{"compound": "2H-SnS₂", "system": "free-standing 2D crystal, 2 monolayers", "method": "RPBE+D3(BJ)", "conduction band minimum below the vacuum level [eV]": 5.41, "expt.": "SnS2 (P-3m1): electron affinity 4.16 eV (single crystal, 300 K, slight surface contamination, possible band bending, XPS and IPES)"}
{"compound": "InAs", "space_group": "I4̄m2, No. 119", "system": "Cd substitutional on In (Cd_{In}), 25% Cd-doped, under -1.5% (001) epitaxial strain", "method": "GGA-PBEsol", "lattice constant a [Å]": 4.243, "length of lattice vector c [Å]": 6.174, "average distance from the dopant site to its 4 nearest neighbors [Å]": 2.613, "ΔV_atom/V_atom [%]": -0.192}
{"compound": "Si3Ge5", "space_group": "P-43m", "method": "PET-OMat-S (machine-learned potential)", "bulk elastic modulus [GPa]": 69}
{"compound": "InGa3Te2S2", "space_group": "P3m1", "method": "PBE+D3(BJ)", "lattice constant a [Å]": 3.924, "length of lattice vector c [Å]": 16.14}
{"compound": "PbTe(110)", "space_group": "Fm3̄m, No. 225", "system": "18.1-Å-thick slab", "method": "RPBE", "IP [eV]": 4.34, "expt.": "PbTe (Fm-3m): ionisation energy 5 eV (photoemission threshold)"}
{"compound": "MoSTe", "system": "sheet", "method": "r2SCAN+D3(BJ)", "mean 2D Young's modulus [N/m]": 108.1}
{"compound": "Mo₃VS₈", "space_group": "Pmm2, No. 25", "method": "r2SCAN+D3(BJ)", "volume [Å^3/atom]": 17.6}
{"compound": "Ga3ScAl2N6", "space_group": "P31m", "system": "(10-10) surface, 4.8 Å film", "method": "GGA-PBE", "IP [eV]": 5.64}
{"compound": "ordered Sn₀.₅Ge₀.₅BiSbTe₄", "space_group": "C2/m, No. 12", "method": "LAK", "remark": "doubtful: it includes the strain energy of another functional's geometry", "formation energy from the elements [eV per atom]": 0.11}
{"compound": "WMoSe4", "space_group": "P-6m2", "system": "neutral Mo-on-W antisite, under +3% of biaxial strain in the (0001) plane, 24-atom cell", "method": "PBE+D3(BJ)", "calculated largest energy gap near the Fermi level [eV]": 0.629, "calculated occupied-unoccupied gap [eV]": 0.629, "expt.": "Mo0.5W0.5Se2 (monolayer, P63/mmc): optical gap 1.65 eV (monolayer, 12 K, photoluminescence)"}
{"compound": "ordered GeS₀.₅Se₀.₂₅Te₀.₂₅", "space_group": "Cm, No. 8", "method": "PET-OMat-S (machine-learned potential)", "remark": "doubtful: it relaxed to a cell whose proportions differ from the given one's by over 8%", "volume [Å^3/atom]": 24.1}
{"compound": "Ni₂InSn(110)", "space_group": "Fm3̄m, No. 225", "system": "4.5-Å-thick slab", "method": "PET-OMAD-S (machine-learned potential)", "specific surface energy [J/m²]": 0.76}
{"compound": "VO₂(R)", "system": "(100) facet, 11.5-Å-thick slab", "method": "MACE-MPA-0 (machine-learned potential)", "specific surface energy [J/m²]": 0.77}
{"compound": "Cu7Ni", "space_group": "Fm-3m", "system": "neutral Ni vacancy, 32-atom cell, Ni-rich", "method": "LDA", "remark": "doubtful: it includes the strain energy of another functional's geometry", "E_form [eV]": 1.47}
{"compound": "SiSSe", "space_group": "P3m1, No. 156", "system": "Ga substitutional on Si (Ga_{Si}), substitution level 1/9", "method": "PBE+D3", "remark": "doubtful: the moment doesn't fit the electron count, so bands are partly filled on this k-mesh", "total magnetic moment per cell [μB]": 0.777, "maximum site-projected spin moment [μB]": 0.131}
{"compound": "KInTe₂", "space_group": "I4/mcm, No. 140", "system": "neutral Te vacancy (V_{Te}), 32 atoms per supercell", "method": "r²SCAN", "average outward breathing displacement of the defect's nearest neighbours [Å]": -0.272, "maximum host-atom displacement [Å]": 0.367}